DFT results

Q: What does GGA-PBE give for cubic YPb3 (Pm-3m, #221) (remark: doubtful: the k-mesh, or the interpolation on it, may be too coarse)?
A: The electronic density of states near the Fermi level (within about 0.2 eV) is 0.529 states/eV per atom and the Fermi velocity averaged over the Fermi surface is 5.965 10⁵ m/s.

Task: estimate the GGA-PBEsol result for orthorhombic CsNbWO6 (Imma, #74) ((100) in-plane biaxial strain of +4.5%, no out-of-plane cell relaxation) (remark: doubtful).
Answer: reciprocal of the direction-averaged inverse hole effective mass 1.764 m0

Q: What does PET-MAD-S 1.6+D3(BJ) (machine-learned potential) give for trigonal WSSe (P-3m1, #164) (uniaxial strain ∥ [1-100]: +1.2%) (remark: without LO-TO splitting)?
A: The maximum zone-center phonon frequency (no LO-TO splitting) is 416 cm⁻¹.
Measurements on WSSe (P3m1) find a highest zone-centre phonon of 422 cm⁻¹ (film, 1 layer, 10 K, Raman).

Q: What does SevenNet-0+D3(BJ) (machine-learned potential) give for orthorhombic Ca2BiNbO6 (Amm2, #38)?
A: The atomic volume is 21.3 Å3/atom.

Q: What does SCAN give for CoMg (P-6m2)?
A: The magnetization M is 0.88 μB per atom.

Q: What does MACE-MPA-0 (machine-learned potential) give for rhombohedral zinc metasilicate (ZnSiO3) (R32, #155)?
A: The lowest optical phonon frequency at Γ (imaginary shown as negative) is 72.48 cm⁻¹.

Q: What does GGA-PBEsol give for trigonal silver indium disulfide (AgInS2) (P3m1, #156)?
A: The formation enthalpy is -0.35 eV per atom.

Task: estimate the vdW-DF result for rhombohedral nickelous oxide (NiO) (R-3m, #166) (shear strain of +5.4% between the [1-100] and [0001] directions).
Answer: magnetization M 0.00 μB per atom

Q: What does r²SCAN0 give for 2H β-gallium monoselenide (under biaxial strain of -2.25% in the (0001) plane)?
A: The theoretical band gap is 2.90 eV.
In the lab, unstrained GaSe (P63/mmc) shows a band gap of 2.01 eV (295 K, photoluminescence peak).

Q: What does GGA-PBE give for monoclinic Co2PtNiSi4 (Pm, #6) (under biaxial strain of -1% in the (001) plane)?
A: The atomic volume is 12.7 Å3/atom.

Q: What does MACE-MPA-0+D3(BJ) (machine-learned potential) give for rhombohedral ordered Mg0.6Zn0.4O (R-3m, #166) ((0001) in-plane biaxial strain of -4.5%, no out-of-plane cell relaxation)?
A: The E_strain is 54.33 meV atom⁻¹ and the direction-averaged in-plane stress σip (positive for tension) is -22.29 GPa.

Task: estimate the MACE-MPA-0 (machine-learned potential) result for Ca2InTaO6 (P4/mmm) (remark: without LO-TO splitting).
Answer: maximum zone-center phonon frequency (no LO-TO splitting) 801 cm⁻¹